{"formula": "Ga3MnMg2(110) surface", "sg": "Cmcm", "xc": "r2SCAN", "work function Φ [eV]": 3.9}
{"formula": "Zn3Th", "sg": "P6_3/mmc", "xc": "r2SCAN", "atomic volume [Å3/atom]": 20}
{"formula": "CuHfGeAs(110) surface", "sg": "P4/nmm", "xc": "r2SCAN", "work function Φ [eV]": 4.3}
{"formula": "IrMgF6", "sg": "R-3", "xc": "HSE06", "calculated minimum direct energy gap [eV]": 2.19}
{"formula": "RbPb2F5", "sg": "I4/mcm", "xc": "r2SCAN+rVV10", "E_f [eV per atom]": -2.6}
{"formula": "YSrNaH6", "sg": "P3", "xc": "HSE06", "calculated minimum direct energy gap [eV]": 4.73}
{"formula": "RbCsSe3", "sg": "Cmc2_1", "xc": "r2SCAN+rVV10", "E_f [eV per atom]": -1.0}
{"formula": "Cu2Al2TeS3", "sg": "C2", "xc": "the RPA on the bulk modulus (on r2SCAN's orbitals)", "random phase approximation (RPA) bulk modulus B [GPa]": 77.4}
{"formula": "CuYI", "sg": "P-3m1", "xc": "r2SCAN+rVV10", "E_f [eV per atom]": -0.9}
{"formula": "KCo2Se2", "sg": "I4/mmm", "xc": "r2SCAN", "net magnetic moment μ [μB/atom]": 0.0}
{"formula": "InNiCsF6", "sg": "Imma", "xc": "r2SCAN+U", "mass per unit volume [g/cm3]": 4.57, "energy above the lowest-energy combination of other phases [meV per atom]": -7}
{"formula": "AlZrAu2", "sg": "Pmmn", "xc": "r2SCAN", "rigidity modulus [GPa]": 20, "Young's modulus of elasticity [GPa]": 57}
{"formula": "GaLi5F8", "sg": "P4_332", "xc": "r2SCAN", "rigidity modulus [GPa]": 29, "Young's modulus of elasticity [GPa]": 75}
{"formula": "gray As", "sg": "R-3m", "xc": "r2SCAN+rVV10", "E_f [eV per atom]": 0.0, "experiment": "As (yellow): formation enthalpy 15 kJ/mol (298 K, relative to grey As)"}
{"formula": "AlNiDy4", "sg": "F-43m", "xc": "r2SCAN", "remark": "4f moments left out", "net magnetic moment μ [μB/atom]": 0.0}
{"formula": "spinel magnesium scandium selenide", "xc": "HSE06", "calculated minimum direct energy gap [eV]": 2.03, "experiment": "band gap 2.3 eV (powder, optical absorption)"}